Compound; Symmetry; System; Theory; Remark; Result; experimental value
ordered HgS0.5Se0.5; P-4m2, No. 115; -; PET-MAD-S 1.6 (machine-learned potential); -; lowest q = 0 optical phonon frequency ν_opt (minus sign if imaginary) 24.70 cm⁻¹; -
TiO2; P3221; -2.4% biaxial strain in the (11-20) plane; r2SCAN; doubtful; effective mass of electrons 1.51 m_e; unstrained TiO2 (anatase, I41/amd): electron mass = 1 m_e (single crystal)
Ga3Al3As5Sb; P3m1; -; PBE+D4; -; theoretical energy gap 0.00 eV; -
TiW2NbS8 (titanium tungsten niobium sulfide); P3m1, No. 156; -; PBE+D3(BJ); -; N(E) within ~0.4 eV of EF 0.298 states/eV per atom; -
ZrMo3Fe3Ge6; Cmm2; +1.2% shear strain between [010] and [100]; PBE; not the ground state; "N(E) within ~0.4 eV of EF 0.630 states/eV per atom; spin polarization around the Fermi energy -21.85 %; largest local magnetic moment (spin contribution) 2.236 Bohr magnetons; strain energy per atom 0.652 meV atom⁻¹; tangential stress 1.116 GPa"; -
ordered In0.5Ga0.5N; P3m1, No. 156; +2% isotropic strain within the (10-10) plane; GLLB-SC; -; theoretical Eg^dir 0.746 eV; In0.5Ga0.5N (alloy, wurtzite, P63mc): band gap = 1.75 eV (film, 295 K, optical absorption)
ordered Sc0.75In0.25N; Pmmm, No. 47; -; r2SCAN+rVV10; -; ΘD (elastic) 749.1 K; -
CdAl2SnO6 (cadmium aluminum tin oxide); P-3m1, No. 164; +1.5% isotropic strain within the (0001) plane; MACE-MPA-0+D3(BJ) (machine-learned potential); without LO-TO splitting; maximum zone-center phonon frequency (no LO-TO splitting) 788 cm⁻¹; -
ordered SnS0.25Se0.375Te0.375; Pmm2, No. 25; +2% (010) biaxial strain, out-of-plane dimension fixed; rev-vdW-DF2; doubtful: the gap is so narrow that the bands may be crossed or inverted; theoretical Eg^dir 0.303 eV; -
CsNO; Amm2, No. 38; -; LDA; -; "shear sound speed (polycrystalline) 1.561 km s⁻¹; ΘD (elastic) 195.6 K"; -
Cs2CdPbBr6 (cesium cadmium lead bromide); Fm-3m, No. 225; +2% isotropic strain within the (001) plane; PBEsol; -; "harmonic average of the effective mass of holes over crystal directions 0.483 m_e; strain energy per atom 4.538 meV atom⁻¹; average in-plane normal stress (+ tensile, − compressive) 0.976 GPa"; -
ordered Ge0.25Si0.75O2; Pmmm, No. 47; ε_[001] = -1.5%, uniaxial; PBEsol; -; "harmonic average of the effective mass of holes over crystal directions 1.221 m_e; strain energy per atom 3.432 meV atom⁻¹; tension-positive uniaxial stress -8.470 GPa"; -
rock-salt HfN; -; -; optB88-vdW; -; "N(E) within ~0.2 eV of EF 0.314 states/eV per atom; mean Fermi speed 10.61 10⁵ m/s; G_Hill 156.6 GPa; Hill-averaged Young's modulus 395.4 GPa; C11 606.1 GPa; C12 112.9 GPa"; shear modulus = 141 GPa (isotropic average), Young's modulus = 530 GPa (fcc), C11 = 679 GPa (rock salt), C12 = 119 GPa (295 K, neutron scattering)
Fe4CdB4Pb; Cmmm, No. 65; pressure: 8 GPa; PBE; -; "longest B–X distance (X = first-shell neighbor) 1.773 Å; volume change -5.525 %"; -
SnSe; -; sheet; HSE06; -; E_vac − E_VBM 4.92 eV; -
TaNbC (tantalum niobium carbide); P3m1, No. 156; -; rSCAN; -; "N(E) within ~0.2 eV of EF 0.242 states/eV per atom; mean Fermi speed 3.645 10⁵ m/s"; -
YSc2AlN4; I4/mmm; -; r2SCAN; -; harmonic average of the effective mass of holes over crystal directions 0.392 m_e; -
ZrSi2O6; C222; +1.5% biaxial strain in the (010) plane; PET-MAD-S 1.6 (machine-learned potential); -; average volume per atom 17.2 Å^3/atom; -
Ti2C; R-3m; -; PBE; -; formation energy -0.69 eV atom⁻¹; -
hexagonal close-packed Al; -; -; PW91; doubtful; mean Fermi speed 14.56 10⁵ m/s; -
Ca3AlNbO7; I4mm; -; PBEsol; -; theoretical energy gap 0.61 eV; -
LiC (lithium carbide); Immm, No. 71; +4.5% isotropic strain within the (001) plane; PBE+D3(BJ); -; average volume per atom 12.2 Å^3/atom; unstrained LiC (Immm): volume = 11.99 Å³/atom (diffraction)
SnAsGe2; Pmm2, No. 25; pressure: 2 GPa; LDA; -; mean Fermi speed 9.912 10⁵ m/s; -
HfPtSe4 (hafnium platinum selenide); -; 2D sheet; PBE0@PBE; -; E_vac − E_VBM 5.72 eV; -